How well do first-principles methods describe LaPd5 (P6/mmm)?

### Volume
| source | value | notes |
|---|---|---|
| rSCAN | 18.42 Å³/atom | calculated |
| DFT-LDA | 17.47 Å³/atom | calculated |
| PET-MAD-S 1.6 (machine-learned potential) | 18.48 Å³/atom | calculated |
| r2SCAN meta-GGA | 18.43 Å³/atom | calculated |
| SevenNet-0 (machine-learned potential) | 18.95 Å³/atom | calculated |
| MACE-MPA-0 (machine-learned potential) | 19.15 Å³/atom | calculated |
| vdW-DF-C09 | 17.92 Å³/atom | calculated |
| RPBE | 19.32 Å³/atom | calculated |
| PET-OMAD-S (machine-learned potential) | 18.18 Å³/atom | calculated |
| GGA-PBEsol | 17.94 Å³/atom | calculated |
| vdW-DF-cx | 18.04 Å³/atom | calculated |
| PET-OMat-S (machine-learned potential) | 18.81 Å³/atom | calculated |
| LAK | 19.98 Å³/atom | calculated |
| GGA-PBE | 18.83 Å³/atom | calculated |
| measured | 17.97 Å³/atom | diffraction |

### Lattice constant c
| source | value | notes |
|---|---|---|
| DFT-LDA | 4.383 Å | calculated |
| GGA-PBE | 4.501 Å | calculated |
| GGA-PBEsol | 4.425 Å | calculated |
| r2SCAN meta-GGA | 4.474 Å | calculated |
| measured | 4.431 Å | diffraction |

### Lattice constant a
| source | value | notes |
|---|---|---|
| DFT-LDA | 5.257 Å | calculated |
| r2SCAN meta-GGA | 5.348 Å | calculated |
| GGA-PBEsol | 5.299 Å | calculated |
| GGA-PBE | 5.381 Å | calculated |
| measured | 5.3 Å | diffraction |